Simulation summary

crystal & space group & case & method & remark & result & observed \\
\hline
Ga$_{7}$P$_{6}$As & Cm, No. 8 & - & GFN1-xTB (tight binding) & - & mean atomic volume 23 A^3/atom & - \\
Mg$_{5}$Cd$_{3}$Se$_{8}$ & P222, No. 16 & - & WC & - & harmonic average of the effective mass of holes over crystal directions 0.387 m_e; arithmetic mean of the Voigt and Reuss shear moduli 14.93 GPa; Hill-averaged Young's modulus 40.95 GPa & - \\
MgCdZn$_{2}$Te$_{4}$ & Pm, No. 6 & - & PET-OMAD-S+D3(BJ) (machine-learned potential) & - & E$_{f}$ -0.4 eV atom⁻¹ & - \\
NbZrTi$_{2}$O$_{8}$ & P-4m2, No. 115 & - & MACE-MPA-0 (machine-learned potential) & - & mean atomic volume 11 A^3/atom & - \\
CdZnCl$_{4}$ & - & 2D form, under an in-plane biaxial strain of +1% & hybrid DFT (HSE06) & - & EA 3.4 eV & - \\
In$_{2}$GaAlAs$_{4}$ & Cm, No. 8 & same cell size and shape as In$_{2}$GaAlP$_{4}$ & DFT-PBEsol & doubtful & mean clamped-ion dielectric constant 11.69; n$_{avg}$ (long-wavelength limit, mean over directions) 3.420 & - \\
MnP-type nickel monosilicide & Pnma, No. 62 & - & DFT-PBEsol & - & mean atomic volume 12 A^3/atom & volume 12.15 Å³/atom (diffraction) \\
hexagonal close-packed thallium metal & - & -1% biaxial strain parallel to (0001) & DFT-PBE & doubtful & strain energy E$_{s}$ 1.004 meV/atom & - \\
Cs$_{2}$NaLaCl$_{6}$ (cesium sodium lanthanum chloride) & P4/mmm, No. 123 & - & MACE-MPA-0 (machine-learned potential) & without LO-TO splitting & ω$_{max}$(Γ) 267 cm-1 & - \\
NiO$_{8}$Cl$_{2}$ & - & 2D form, under an in-plane biaxial strain of +1% & RPBE+U & - & net magnetization 0.2 μ_B/atom & - \\
monoclinic gallia & - & +2% [010] uniaxial strain & GFN1-xTB (tight binding) & - & mean atomic volume 11 A^3/atom & unstrained Ga2O3 (C2/m): volume 10.44 Å³/atom (273 K, diffraction) \\
Ni & Fm-3m & - & PW91 & - & D(E) averaged from about 0.2 eV below to about 0.2 eV above E$_{F}$ 1.680 states/eV per atom; mean Fermi speed 2.822 10⁵ m/s; spin polarisation near the Fermi level -79.33 %; max. atomic spin moment m$_{s}$ 0.675 Bohr magnetons & ordered moment 0.62 μB (for Ni, neutron scattering) \\
BaPbTi$_{2}$O$_{6}$ & Amm2, No. 38 & - & DFT-PBE & - & minimum optical phonon frequency ω$_{min}$ at the Γ point (imaginary modes negative) 36.79 cm-1; mean clamped-ion dielectric constant 6.206; n$_{avg}$ (long-wavelength limit, mean over directions) 2.491 & - \\
Au4In5Ga3 & P-43m & - & DFT-PBEsol & - & D(E) averaged from about 0.4 eV below to about 0.4 eV above E$_{F}$ 0.326 states/eV per atom & - \\
LiV2O4 & Imma & - & PBE+U & - & net magnetization 0.4 μ_B/atom & - \\
wurtzite magnesium telluride & - & -2.4% biaxial strain parallel to (0001) & DFT-PBEsol & - & strain energy E$_{s}$ 7.318 meV/atom; mean in-plane stress σ$_{∥}$ (positive = tensile) -1.479 GPa & - \\
Y$_{3}$Si$_{6}$N$_{11}$ & P4bm, No. 100 & pressurized to 12 GPa & DFT-PBEsol & - & mean atomic volume 11 A^3/atom & - \\
Sc$_{5}$InN$_{6}$ & C2/m, No. 12 & - & PET-OMAD-S (machine-learned potential) & - & minimum optical phonon frequency ω$_{min}$ at the Γ point (imaginary modes negative) 126.4 cm-1 & - \\
YInN2 & P3m1 & - & DFT (LDA) & - & incompressibility 114 GPa & - \\
SnSO$_{4}$ (tin(II) sulfate) & Pnma, No. 62 & pressurized to 6 GPa & DFT-PBE & - & calculated E$_{g}$ 3.5 eV & - \\
AlB$_{2}$N$_{2}$P & P3m1, No. 156 & - & DFT-PBE & doubtful & harmonic average of the effective mass of holes over crystal directions 0.380 m_e & - \\
B$_{4}$N$_{3}$P & P-6m2, No. 187 & - & PBE+D3(BJ) & - & mean atomic volume 11 A^3/atom & - \\
CuTaO$_{3}$ & R-3c, No. 167 & - & PBEsol+U & doubtful & harmonic average of the effective mass of holes over crystal directions 3.958 m_e & - \\
NaLiAl$_{2}$O$_{4}$ & C2/m, No. 12 & - & DFT-PBE & doubtful: it includes the strain energy of another functional's geometry & E$_{f}$ -2.7 eV atom⁻¹ & - \\